With LDA, we obtain for NaCl-type RbI a bulk elastic modulus of 15 GPa. In experiments on it, the bulk modulus is 13.1 GPa (4.2 K). With optB88-vdW, we obtain for cubic CdF$_{2}$ a bulk elastic modulus of 98 GPa. In experiments on CdF2 (Fm-3m), the bulk modulus is 106 GPa. With PBEsol, we obtain for L12 ScAl3 (Pm-3m) a bulk elastic modulus of 92 GPa. As measured, it has a bulk modulus of 91.5 GPa (L12 ordered cubic, 298 K). With PET-OMAD-S (machine-learned potential), we obtain for YZn$_{5}$ (P6/mmm, hexagonal) a bulk elastic modulus of 88 GPa. With PBEsol, we obtain for half-Heusler TiNiSn (F-43m) a bulk elastic modulus of 138 GPa. In the lab, TiNiSn (F-43m) shows a bulk modulus of 124.9 GPa. Calculations on AlBNP (P3m1, trigonal) (uniaxial strain ∥ [11-20]: +1%) with PBEsol yield a bulk elastic modulus of 167 GPa. Calculations on alpha-MgH2 (P42/mnm) (+6.75% shear strain between [001] and [100]) with PBEsol yield a bulk elastic modulus of 51 GPa. In experiments on unstrained MgH2 (TiO2 type, P42/mnm), the bulk modulus is 45 GPa. With PBEsol, we obtain for PtS (P4$_{2}$/mmc, tetragonal) ((001) biaxial strain, ε = -3%) a bulk elastic modulus of 165 GPa. Calculations on Ta2RuCu (P4mm) with PET-OMAD-S (machine-learned potential) yield a bulk elastic modulus of 218 GPa. With PBEsol, we obtain for AlAs a bulk elastic modulus of 72 GPa. In the lab, it shows a bulk modulus of 77 GPa (zincblende). Calculations on ZrIr$_{3}$ (Pm-3m, cubic) (constrained to the TiIr$_{3}$ lattice) with PBEsol yield a bulk elastic modulus of 427 GPa. With PET-OMAD-S (machine-learned potential), we obtain for B1 AgBr a bulk elastic modulus of 51 GPa. Experimentally, it has a bulk modulus of 40.5 GPa (300 K).